Task: estimate the SevenNet-0 (machine-learned potential) result for IrRuNi2Si4 in Pm.
Answer: bulk modulus K 190 GPa

Q: What does PET-OMAD-S (machine-learned potential) give for zinc blende Si$_{0.5}$Ge$_{0.5}$?
A: The bulk modulus K is 77 GPa.

Task: estimate the MACE-MPA-0 (machine-learned potential) result for Fe4P in Pm-3m.
Answer: bulk modulus K 148 GPa

Q: What does GGA-PBEsol give for Sc$_{5}$AlN$_{6}$ in P31m?
A: The bulk modulus K is 171 GPa.

Q: What does PET-MAD-S 1.6 (machine-learned potential) give for AuAlS3 in Cc?
A: The bulk modulus K is 41 GPa.

Task: estimate the PET-OMat-S (machine-learned potential) result for PbCdSeTe in P3m1.
Answer: bulk modulus K 32 GPa

Task: estimate the SevenNet-0 (machine-learned potential) result for Sr4P2O in I4/mmm (on the lattice of Sr4As2O).
Answer: bulk modulus K 39 GPa

Task: estimate the PET-OMat-S (machine-learned potential) result for ordered Sn$_{0.2}$Ge$_{0.8}$S$_{0.4}$Se$_{0.6}$ in R3m.
Answer: bulk modulus K 34 GPa

Task: estimate the GGA-PBEsol result for L12 MnZn$_{3}$ (in the unit cell of TiZn$_{3}$).
Answer: bulk modulus K 62 GPa

Task: estimate the GGA-PBE result for Mo$_{2}$Ga in P6$_{3}$/mmc.
Answer: bulk modulus K 208 GPa

Task: estimate the PET-MAD-S 1.6 (machine-learned potential) result for ordered Ge$_{2.5}$Si$_{0.5}$N$_{4}$ in F$\bar{4}$3m.
Answer: bulk modulus K 255 GPa

Task: estimate the MACE-MPA-0 (machine-learned potential) result for BaSr2Ta3O9 in P4/mmm.
Answer: bulk modulus K 175 GPa

Q: What does PET-OMat-S (machine-learned potential) give for Mn2NiAuSb2 in R3m?
A: The bulk modulus K is 89 GPa.

Task: estimate the MACE-MPA-0 (machine-learned potential) result for InNa$_{3}$O$_{2}$ in Pmmm.
Answer: bulk modulus K 35 GPa

Q: What does PBE+D3 give for ordered Cd$_{0.5}$Hg$_{0.5}$Se in P3m1?
A: The bulk modulus K is 49 GPa.

Q: What does SevenNet-0 (machine-learned potential) give for LuScSi$_{2}$O$_{7}$ in C2/m (C2 chemical order, 67% hetero-pairs)?
A: The bulk modulus K is 150 GPa.

Task: estimate the PET-OMat-S (machine-learned potential) result for zinc-blende TiC in F-43m.
Answer: bulk modulus K 159 GPa
As measured, TiC (Fm-3m) has a bulk modulus of 240 GPa.

Task: estimate the GGA-PBEsol result for MgMnC$_{2}$O$_{6}$ in R$\bar{3}$.
Answer: bulk modulus K 111 GPa

Q: What does GGA-PBE give for cubic perovskite lead metastannate?
A: The bulk modulus K is 148 GPa.

Task: estimate the PET-MAD-S 1.6+D3(BJ) (machine-learned potential) result for InGaAlAs$_{3}$ in P3m1.
Answer: bulk modulus K 64 GPa

Q: What does MACE-MPA-0+D3(BJ) (machine-learned potential) give for YScHf2O7 in C2?
A: The bulk modulus K is 99 GPa.

Task: estimate the LDA result for GaBAsSb in Pmm2.
Answer: bulk modulus K 85 GPa

Task: estimate the PBE+D3(BJ) result for Al4As3P in P-43m.
Answer: bulk modulus K 76 GPa

Q: What does r²SCAN give for double perovskite LiSr2ReO6 in Fm-3m?
A: The bulk modulus K is 105 GPa.